DFT results

hexagonal Al1 Ga1 N2 Ti4 (P-6m2) | DFT-LDA | electronic DOS in a window of about ±0.2 eV centered on the Fermi energy 0.432 states/eV per atom
tetragonal Ir1 Ta1 (I4_1/amd) | GGA-PBEsol | mean atomic volume 15.7 Å³/atom; vs observed: Ir1 Ta1 (Pmma): volume = 15.47 Å³/atom (diffraction)
La2Pd3Zn6 (P-62m) | r²SCAN | E_f -0.53 eV per atom
(10-10)-oriented trigonal Co1 Cu1 Sn2 surface (P-3m1), 6.9 Å thick | DFT-LDA | electron work function 4.34 eV